Simulation summary

Within PET-OMat-S (machine-learned potential), Ta2W3CN4 in Amm2 is found to have a volume of 11 Å³/atom.

Within DFT-PBEsol, W3MoCrN5 in P3m1 is found to have a volume of 10 Å³/atom.

Within DFT (LDA), Ga2Te5 (digallium pentatelluride) in I4/m is found to have a volume of 30 Å³/atom.

GaAl2As2P in Cm was studied in GFN1-xTB (tight binding), where its volume equals 22 Å³/atom.

PdRuNi2Ge2Si2 in Pm was studied in DFT-PBE, where its volume equals 14 Å³/atom.

Within AM05, TaNbN2 in Imm2 is found to have a volume of 11 Å³/atom.

Within MACE-MPA-0 (machine-learned potential), NaSr2AsCl2 in P-6m2 is found to have a volume of 30 Å³/atom.

Fe2CoPt2Ir3 in Pmm2 was studied in DFT-PBEsol, where its volume equals 13 Å³/atom.

Within vdW-DF-cx, C15 CaAl2 in Fd-3m (under 2 GPa) is found to have a volume of 20 Å³/atom. When CaAl2 (Fd-3m) at ambient pressure is measured, the volume is 21.49 Å³/atom (diffraction).

NiCO3 (nickel carbonate) in R-3c (spins antiparallel between neighbouring (0001) planes) was studied in WC, where its volume equals 9 Å³/atom. Experiment gives NiCO3 (R-3c) a volume of 8.98 Å³/atom (diffraction).

Within DFT-PBE, CsCl-type AuLi in Pm-3m is found to have a volume of 16 Å³/atom.

GeSi2N4 in Cc (-1.5% biaxial strain in the (001) plane) was studied in GFN1-xTB (tight binding), where its volume equals 11 Å³/atom.

CdMg4S4Te in R3m was studied in PET-OMat-S (machine-learned potential), where its volume equals 25 Å³/atom.

In4PAs2Sb in R3m (-2.25% (0001) biaxial strain) was studied in DFT-PBE, where its volume equals 29 Å³/atom.

Rb5CuSe3 in P-62m (+2% (11-20) biaxial strain) was studied in PET-OMat-S (machine-learned potential), where its volume equals 42 Å³/atom.

Zr2TiSnS8 in C2/m (+1.6% biaxial strain in the (100) plane) was studied in DFT-PBE, where its volume equals 24 Å³/atom.

Hf2ZrTiO8 in Cm (-1.5% [001] uniaxial strain) was studied in DFT-PBEsol, where its volume equals 13 Å³/atom.

Within SevenNet-l3i5 (machine-learned potential), Sc2AlN3 in I4/mmm is found to have a volume of 11 Å³/atom.

α-quartz SiO2 in P3221 (-1% biaxial strain in the (0001) plane) was studied in non-SCC DFTB (tight binding), where its volume equals 12 Å³/atom. Measurements on unstrained SiO2 (P3221) find a volume of 12.58 Å³/atom (298 K, diffraction).

Within CHGNet 0.3.0 (machine-learned potential), Sc2InHf2N5 in R-3m (under 6 GPa) is found to have a volume of 12 Å³/atom.

W2Mo2S3Te5 in Pm (+1.5% [100] uniaxial strain) was studied in PBE+D3(BJ), where its volume equals 22 Å³/atom.

Within optB88-vdW, MoW3 in Fm-3m (+2% (001) biaxial strain) is found to have a volume of 16 Å³/atom.

In2Ga2AlN5 in C2221 (-0.5% [010] uniaxial strain) was studied in CHGNet 0.3.0+D3(BJ) (machine-learned potential), where its volume equals 13 Å³/atom.

Within r2SCAN+D4, rock-salt lanthanum monosulfide in Fm-3m (under 2 GPa) is found to have a volume of 25 Å³/atom. As measured, LaS (Fm-3m) at ambient pressure has a volume of 25.08 Å³/atom (diffraction).

SnC7 in R3 was studied in DFT-PBE, where its volume equals 8 Å³/atom.

CaBaHf2O6 in Amm2 was studied in SevenNet-l3i5 (machine-learned potential), where its volume equals 14 Å³/atom.

MgCdSe2 in Pmn21 was studied in DFT-PBEsol, where its volume equals 27 Å³/atom.

graphite (carbon) in P63/mmc (-1% (0001) biaxial strain) was studied in DFT (LDA), where its volume equals 8 Å³/atom. In the lab, unstrained C (P63/mmc) shows a volume of 8.82 Å³/atom (diffraction).

Within DFT (LDA), YInGeMoS8 in I-4m2 is found to have a volume of 23 Å³/atom.

Within DFT-PBE, CO2 (carbon dioxide) in C2/c is found to have a volume of 8 Å³/atom. When CO2 (Pa-3) is measured, the volume is 14.82 Å³/atom (150 K, diffraction).

Pd3AuSn2 in P-3m1 (-2% uniaxial strain along [1-100]) was studied in PET-OMat-S (machine-learned potential), where its volume equals 18 Å³/atom.

Within DFT-r2SCAN, fluorite-type PtIn2 (+2% (001) biaxial strain) is found to have a volume of 22 Å³/atom. When unstrained PtIn2 (Fm-3m) is measured, the volume is 21.48 Å³/atom (diffraction).